Computed values

InGaAl₄P₆ in P3m1, #156 ((0001) biaxial strain, ε = -2%) was studied in HSE06, where its theoretical smallest direct gap equals 2.523 eV. Cs₂KTlCl₆ in Fm3̄m, #225 was studied in DD-RSH-CAM, where its theoretical smallest direct gap equals 5.733 eV. Experiment gives Si (Fd-3m) at ambient pressure a smallest direct gap of 3.48 eV. Si in C2/m (at 0.5 GPa) was studied in EV93, where its theoretical smallest direct gap equals 0.774 eV. When unstrained HfO2 (monoclinic, P21/c) is measured, the smallest direct gap is 5.61 eV (powder, 300 K, diffuse reflectance). Within HLE17, HfO2 in P42/nmc (+4.5% uniaxial strain along [001], other dimensions held) is found to have a theoretical smallest direct gap of 5.023 eV. Within CAM-B3LYP, ZnAlPS in R3m is found to have a theoretical smallest direct gap of 5.921 eV. Within HSE06+D3(BJ), In₃Ga₃SSe₅ in Cm, #8 ((001) biaxial strain, ε = +1%) is found to have a theoretical smallest direct gap of 1.485 eV, a ΔE vs. the undeformed cell of 1.079 meV per atom and an average in-plane stress (tensile positive) of 0.657 GPa. Within PBEsol, Ga₃P₂As in Imm2, #44 (at the lattice parameters of Al₃P₂As) is found to have a theoretical smallest direct gap of 1.168 eV. Ga3AlP3Sb in Amm2 was studied in M08-HX, where its theoretical smallest direct gap equals 3.140 eV. mercury difluoride (HgF₂) in Pnma, #62 (uniaxial strain ∥ [100]: +2%) was studied in DD-r²SCANH, where its theoretical smallest direct gap equals 4.061 eV. zirconium(IV) silicate (ZrSiO₄) in Pnc2, #30 (at the lattice parameters of TiSiO₄) was studied in r²SCAN-L, where its theoretical smallest direct gap equals 4.657 eV. In₂ZnSnN₄ in Pm, #6 was studied in HSE06, where its theoretical smallest direct gap equals 0.590 eV. NaLiAg2HfS4 in P-42m (-2% biaxial strain in the (001) plane) was studied in MVS, where its theoretical smallest direct gap equals 3.160 eV.